tetragonal LaRhAs (space group I4₁md, tetragonal), -1.5% biaxial strain in the (001) plane by PET-OMat-S (machine-learned potential) -> lowest ω_opt(Γ) (< 0 if imaginary) 55.21 cm-1
monoclinic BaSr₂NiO₄ (space group C2/c, monoclinic), at 5 GPa by MACE-MPA-0+D3(BJ) (machine-learned potential) -> V/N 16 Å³ per atom
triclinic AgMnInS₃ (space group P1, triclinic), +2% biaxial strain in the (001) plane, other dimensions held by HSE06 -> maximum spin magnetic moment on a single atom 4.477 μ_B, elastic strain energy 7.187 meV atom⁻¹, direction-averaged in-plane stress σ_ip (positive for tension) 2.317 GPa
SrNiSnGe2 (space group I4mm) by r2SCAN -> electron-phonon resistivity at 300 K 18 μΩ-cm
monoclinic HfNb₂TiC₄ (space group P2/m, monoclinic) by r2SCAN -> V/N 11 Å³ per atom
TlGeSbI6 (space group P312) by r2SCAN -> directionally averaged hole effective mass (harmonic mean) 0.445 m_0
orthorhombic Pb₂HfTiO₆ (space group Imm2, orthorhombic) by HISS+SOC -> calculated band gap 3.5 eV
rhombohedral Be₃ZnS₃Se (space group R3m, rhombohedral) by r2SCAN (remark: without LO-TO splitting) -> highest Γ-point phonon frequency 620 cm-1
YTlSSe (space group P-6m2), -1.2% uniaxial strain along [0001] by LC-ωPBE -> calculated E_g^dir 7.351 eV, elastic strain energy 0.911 meV atom⁻¹, σ (uniaxial, tension positive) -0.882 GPa
orthorhombic BaIrO₂ (space group Cmcm, orthorhombic) by r2SCAN -> density of electronic states g(E) within roughly 0.2 eV on either side of the Fermi level 0.406 states/eV per atom
BeAg2TiS4 (space group I-42m) by r2SCAN -> formation energy per atom -0.9 eV per atom
Cd3Sc3P3SeS2 (space group Cm) by r2SCAN -> V/N 26 Å³ per atom
CoInSn4 (space group P4/mmm) by PBEsol+DMFT -> highest long-lived on-site d-electron moment in the paramagnetic (PM) phase 0.212 μ_B, maximum instantaneous local moment of a d shell 1.390 μ_B, QP mass enhancement 1.174
monoclinic tin niobate (space group C2/c, monoclinic), -4.5% biaxial strain in the (001) plane by r2SCAN -> cell length a 16.40 Å, unit cell dimension b 4.671 Å, c-axis length 5.807 Å, mass density 5.983 g/cm^3, mean nearest-neighbor separation 1.892 Å, minimum first-shell distance around Sn 2.123 Å; vs experiment: SnNb2O6 (C2/c): a = 17.12 Å (film, 20 nm, X-ray diffraction, on the paper's own axes)
tetragonal Ti₂VSi₂ (space group P4/mbm, tetragonal), -1% uniaxial strain along [110] by PBEsol (remark: without LO-TO splitting) -> highest Γ-point phonon frequency 496 cm-1
triclinic AgSnF₆ (space group P1̄, triclinic), -1.5% biaxial strain in the (001) plane by PBEsol -> lowest ω_opt(Γ) (< 0 if imaginary) 71.83 cm-1